First-principles data

Experiment gives MgSe (zinc blende, F-43m) a band gap of 4.05 eV (300 K). At the HSE06 level, rock-salt MgSe in Fm-3m shows a calculated band gap Eg of 2.66 eV.

According to mBEEF, Rb2CaCl2Br2 in I4/mmm has a calculated band gap Eg of 5.40 eV.

At the HSE06 level, K2FeGeTe4 in I-42m (-0.5% strain applied along the [001] axis) (remark: doubtful: the cell isn't fully relaxed) shows a calculated band gap Eg of 0.88 eV.

Experiment gives InP (P63mc) a band gap of 1.42 eV (nanostructure, 300 K, photoluminescence). According to GW (G₀W₀@r2SCAN), wurtzite indium phosphide has a calculated band gap Eg of 1.43 eV.

Measurements on unstrained NaInO2 (layered structure) find a band gap of 3.9 eV. According to vdW-DF-cx, NaInO2 (sodium indate) in P63/mmc (fixed NaYO2 cell) has a calculated band gap Eg of 1.36 eV.

According to HSE06, Ta2Ti2GeSi in P4mm (on the lattice of Zr2Ti2GeSi) has a calculated band gap Eg of 0.00 eV.

According to HSE06, Mg3PCl3 in Pm has a calculated band gap Eg of 2.87 eV.

At the TASK level, Li2ZnGeTe4 in I-42m shows a calculated band gap Eg of 1.24 eV.

At the HSE06 level, Mg3HfTi2N6 (magnesium hafnium titanium nitride) in C2/m shows a calculated band gap Eg of 1.54 eV.

At the PBEsol level, Sc3AlN4 (scandium aluminum nitride) in Pm-3m shows a calculated band gap Eg of 0.30 eV.

At the PBEsol+DMFT level, Rb4NbO4 (rubidium niobium oxide) in C2/m shows a calculated band gap Eg of 0.86 eV.

At the r2SCAN level, HfTi2Te3H6 in Cm (remark: doubtful: the gap is so narrow that the bands may be crossed or inverted) shows a calculated band gap Eg of 0.06 eV.